Computed values

1. ordered AlP₀.₈As₀.₂ [I4̄, #82]: PET-OMat-S (machine-learned potential) lowest Γ-point phonon frequency excluding acoustic modes (imaginary reported as negative) 136.9 cm-1
2. SrCaSi [Pnma, #62]: DFT (r2SCAN) harmonic average of the effective mass of holes over crystal directions 0.497 m₀
3. ordered W₀.₅Mo₀.₅S₂, 2D sheet, uniaxial ε = +0.75% along the shortest lattice translation: GFN1-xTB (tight binding) m_e* 0.48 m₀
4. half-Heusler ZrCoAs: PET-OMat-S (machine-learned potential) (remark: without LO-TO splitting) highest phonon wavenumber at q = 0 (without LO–TO splitting) 246 cm-1
5. Hf₂VNb₃N₆ [P3m1, #156]: MACE-MPA-0 (machine-learned potential) lowest Γ-point phonon frequency excluding acoustic modes (imaginary reported as negative) 59.98 cm-1
6. ScNbSn₄ [F222, #22]: PET-OMat-S (machine-learned potential) atomic volume 22.4 Å3/atom
7. B2 ZrRu [Pm3̄m, #221]: DFT (r2SCAN) atomic volume 17.3 Å3/atom; vs experimental value: volume 17.21 Å³/atom (diffraction)
8. wurtzite GeC [P63mc], started as wurtzite: PET-MAD-S 1.6 (machine-learned potential) (remark: doubtful: it includes the strain energy of another functional's geometry) E_f 0.36 eV atom⁻¹